Calculated properties

HSEsol gives Rb₃Sb₇ (space group R3m, No. 160) an enthalpy of formation of -0.26 eV per atom.
PBE gives CsAuUTe₃ (space group Cmcm, No. 63) an enthalpy of formation of -0.74 eV per atom.
PBE predicts that BiI₃ (bismuth(III) iodide) (space group Pnma, No. 62) has an enthalpy of formation of -0.46 eV per atom. Experiment gives BiI3 (AsI3 type, R-3) a formation enthalpy of -0.39 eV/atom (298 K).
r2SCAN+U gives FePO₄ (ferric orthophosphate) (space group P1, No. 1) a density ρ of 2.27 g/cm^3. When FePO4 (phase not stated) is measured, the density is 3.04 g/cm³.
HSE06 predicts that NiTeS (space group P2₁, No. 4) has a computed smallest direct gap of 0.90 eV.
r2SCAN+rVV10 gives K₂Hg₃Se₄ (space group Pnma, No. 62) (nonmagnetic calculation) an atomic volume of 28.9 Å³ per atom.
r2SCAN gives ZrBeB (space group P6̄m2, No. 187) a density ρ of 5.23 g/cm^3, a cohesive energy of 5.86 eV per atom and a total density of states (TDOS) at EF of 0.35 per eV per atom.
PBEsol predicts that ZnCr₂TeSe₃ (space group R3̄m, No. 166) has an atomic volume of 21.3 Å³ per atom.
r2SCAN gives La₂Cu₂In (space group P4/mbm, No. 127) a density ρ of 7.11 g/cm^3, a decomposition energy ΔEd (compound minus competing phases) of 0 meV/atom, a cohesive energy of 3.98 eV per atom and a total density of states (TDOS) at EF of 0.69 per eV per atom.
constrained RPA (on r2SCAN's bands without spin) predicts that tetragonal palladium difluoride (bands: r2scan) has a constrained-RPA on-site interaction U for the frontier d manifold of 6.5 eV, a Hund's exchange JH of the frontier d bands from constrained RPA of 0.45 eV, a U_cRPA/W for the frontier d states of 1.94 and an interionic electron-transfer cost normalised to the hopping-induced spread of the orbitals of 3.37.
r2SCAN gives Cr₂OsSi (space group F4̄3m, No. 216) an atomic volume of 12.8 Å³ per atom.
PBE predicts that YbOBr (ytterbium oxide bromide) (space group P4/nmm, No. 129) has an atomic volume of 22.6 Å³ per atom. Experiment gives it a volume of 19.84 Å³/atom (diffraction).